ordered GeS0.5Se0.5 (Pmn2_1), +1.2% shear strain between [100] and [001] | GW (G0W0@PBE) | calculated min. direct gap: 1.592 eV [measured: unstrained GeS0.5Se0.5 (alloy, Pnma): smallest direct gap = 1.38 eV (polarised absorption and photoreflectance)]
Ge3Si5 (Cm), at 2 GPa | DFT (LDA) | calculated min. direct gap: 0.378 eV
Pb2SnO3 (P2_1/m), -3.6% uniaxial strain along [100], other dimensions held | HSE06@PBE | calculated min. direct gap: 2.692 eV
ZnV2O6 (zinc metavanadate) (C2), +0.8% biaxial strain in the (001) plane | PBE0 (remark: doubtful: this method may have relaxed the cell to another structure than the given one) | calculated min. direct gap: 4.867 eV [measured: unstrained ZnV2O6 (C2/m): smallest direct gap = 2.6 eV (powder, diffuse reflectance)]
zinc-blende carborundum, -2% biaxial strain in the (001) plane | GFN1-xTB (tight binding) | calculated min. direct gap: 3.848 eV [measured: unstrained SiC (3C, F-43m): smallest direct gap = 6.0 eV (298 K)]
1T-hafnium(IV) sulfide (P-3m1), -3% biaxial strain in the (0001) plane | HSE03 | calculated min. direct gap: 2.196 eV
Sc2SeTe2, ultrathin sheet, +3% uniaxial strain in its plane, at right angles to a shortest lattice vector, other dimensions held | hybrid DFT (HSE06) | calculated min. direct gap: 1.950 eV
LuSi2TaO8 (I-4), +1.2% biaxial strain in the (001) plane | HSE06@PBE | calculated min. direct gap: 5.421 eV
vacancy-ordered double perovskite cesium hexachlorotellurate(IV), at 1 GPa | r²SCANh | calculated min. direct gap: 3.551 eV
ZnBi2Te4, sheet, +1.2% biaxial strain in its plane | revPBE | calculated min. direct gap: 1.047 eV
CsMgBi (P4/nmm) | PBE0 | calculated min. direct gap: 1.732 eV
delafossite AgAlO2 (R-3m) | DFT (LDA) | calculated min. direct gap: 2.204 eV